DFT results

[PBE+D3(BJ)] hexagonal SnO2 (P63mc), +1.5% equibiaxial strain in (0001) (remark: doubtful): static dielectric constant = 9.8; vs lab value: unstrained SnO2 (P42/mnm): static permittivity = 9 (ceramic)
[r²SCAN+rVV10] rhombohedral TiSiC2 (R3m) (remark: doubtful: it includes the strain energy of another functional's geometry): formation energy = -0.23 eV per atom
[GGA-PBE] monoclinic NaLi2Bi3S6 (C2/m), +1.5% equibiaxial strain in (010): longest S bond length in the first coordination shell = 2.925 Å, lattice strain perpendicular to the (010) planes = -0.799 %
[PET-OMat-S (machine-learned potential)] hexagonal CO2 (P6222): volume = 8.3 Å3/atom; vs lab value: CO2 (Pa-3): volume = 14.82 Å³/atom (150 K, diffraction)